{"formula": "bcc V", "case": "+2% biaxial strain in the (111) plane", "xc": "TM", "calculated band-gap energy [eV]": 0.00, "measured": "unstrained V (Im-3m): band gap = 0 eV (a metal, no gap)"}
{"formula": "hexagonal Hf5Si3", "sg": "P6_3/mcm, hexagonal", "xc": "r2SCAN meta-GGA", "calculated band-gap energy [eV]": 0.00}
{"formula": "tetragonal LaTa2Fe3", "sg": "P4/mmm, tetragonal", "case": "spins alternating (110) planes", "xc": "BEEF-vdW", "calculated band-gap energy [eV]": 0.00}
{"formula": "rhombohedral Pt3Mn4", "sg": "R3, rhombohedral", "xc": "HSE12s", "remark": "not the ground state", "calculated band-gap energy [eV]": 0.00}
{"formula": "monoclinic BaAl4O7", "sg": "C2/c, monoclinic", "case": "+2.4% uniaxial strain along [001]", "xc": "HSE06 hybrid DFT", "calculated band-gap energy [eV]": 5.55}
{"formula": "L21 VNi2Al", "xc": "PBEsol+SOC", "calculated band-gap energy [eV]": 0.00, "measured": "band gap = 0 eV (Heusler, a metal, no gap)"}
{"formula": "epsilon-Co", "sg": "P4_132, cubic", "case": "-3.6% biaxial strain in the (001) plane", "xc": "HISS", "calculated band-gap energy [eV]": 0.00, "measured": "unstrained Co (P63/mmc): band gap = 0 eV (a metal, no gap)"}
{"formula": "orthorhombic Pb2CdS2Se", "sg": "Imm2, orthorhombic", "xc": "RS-DDH", "calculated band-gap energy [eV]": 0.84}
{"formula": "LuPo", "sg": "P63/mmc", "xc": "LDA+SOC", "calculated band-gap energy [eV]": 0.00}
{"formula": "rhombohedral CdBi2S4", "sg": "R-3m, rhombohedral", "xc": "HSE06+D3(BJ)", "calculated band-gap energy [eV]": 1.41}
{"formula": "tetragonal Zr3TiO8", "sg": "I-42m, tetragonal", "case": "+1.6% biaxial strain in the (001) plane, other dimensions held", "xc": "HSE06 hybrid DFT", "calculated band-gap energy [eV]": 5.07}
{"formula": "monoclinic C4H12Br4CuN2", "sg": "C2/c, monoclinic", "xc": "HISS", "calculated band-gap energy [eV]": 2.78}
{"formula": "orthorhombic Nb8Pt", "sg": "Fmmm, orthorhombic", "xc": "HISS", "calculated band-gap energy [eV]": 0.00}
{"formula": "CaO", "case": "-1.2% uniaxial strain along [110]", "xc": "HSE06 hybrid DFT", "calculated band-gap energy [eV]": 5.27, "measured": "unstrained CaO (Fm-3m): band gap = 6.9 eV (direct, from optical data)"}
{"formula": "tetragonal BaSr2AlO4F", "sg": "I4/mcm, tetragonal", "case": "-1.6% biaxial strain in the (110) plane", "xc": "DD-PBE0", "calculated band-gap energy [eV]": 7.36}
{"formula": "orthorhombic BaSr3Ca4Bi4S2", "sg": "Amm2, orthorhombic", "xc": "MS2", "calculated band-gap energy [eV]": 0.75}
{"formula": "Pd2CuSn", "sg": "Pmmm", "xc": "r2SCAN-L", "calculated band-gap energy [eV]": 0.00}
{"formula": "tetragonal LaPdIn2Si", "sg": "I4mm, tetragonal", "case": "+1.8% shear strain between [001] and [100]", "xc": "r2SCAN meta-GGA", "calculated band-gap energy [eV]": 0.00}
{"formula": "monoclinic Ga7P2As3Sb2", "sg": "Cm, monoclinic", "case": "at 1 GPa", "xc": "HSE06 hybrid DFT", "calculated band-gap energy [eV]": 1.01}
{"formula": "rhombohedral Rh4CoSi2", "sg": "R-3m, rhombohedral", "case": "spins 120° spiral", "xc": "HSE06 hybrid DFT", "calculated band-gap energy [eV]": 0.00}
{"formula": "triclinic ZnCd4S4Se", "sg": "P1, triclinic", "case": "-0.5% uniaxial strain along [010]", "xc": "HSE06 hybrid DFT", "calculated band-gap energy [eV]": 2.12}
{"formula": "orthorhombic CCl2F3I", "sg": "Cmce, orthorhombic", "case": "+1.2% uniaxial strain along [001]", "xc": "rVV10", "calculated band-gap energy [eV]": 1.77}
{"formula": "Ag2CdGeSSe3", "sg": "Cm", "xc": "HSE06 hybrid DFT", "calculated band-gap energy [eV]": 1.06}
{"formula": "tetragonal Ba2TiSnO6", "sg": "P4/mmm, tetragonal", "xc": "HSE06 hybrid DFT", "calculated band-gap energy [eV]": 4.07}
{"formula": "ZrTiSnS6", "sg": "R3", "case": "+2% biaxial strain in the (0001) plane", "xc": "HSE12s", "calculated band-gap energy [eV]": 1.14}
{"formula": "Mo3Se2Te4", "sg": "P-6m2", "xc": "HSE06 hybrid DFT", "calculated band-gap energy [eV]": 0.64}
{"formula": "tetragonal Sc2Pd2Pb", "sg": "P4/mbm, tetragonal", "case": "+3% biaxial strain in the (110) plane", "xc": "DFT-LDA", "calculated band-gap energy [eV]": 0.00}
{"formula": "rhombohedral Bi2Sn3P6", "sg": "R3m, rhombohedral", "case": "on the lattice of Bi2Sn3As6", "xc": "MGGAC", "calculated band-gap energy [eV]": 0.00}
{"formula": "orthorhombic Ti3PbO", "sg": "Cmcm, orthorhombic", "xc": "DFT (PBEsol)", "calculated band-gap energy [eV]": 0.00}
{"formula": "C5H3I2N", "sg": "Fmm2", "case": "at 3 GPa", "xc": "PBEsol+D3(BJ)", "calculated band-gap energy [eV]": 2.30}
{"formula": "Re2S2TeSe", "sg": "Imm2", "xc": "DFT (PBEsol)", "calculated band-gap energy [eV]": 0.00}
{"formula": "orthorhombic NiAg8In5", "sg": "Amm2, orthorhombic", "xc": "DFT-LDA", "calculated band-gap energy [eV]": 0.00}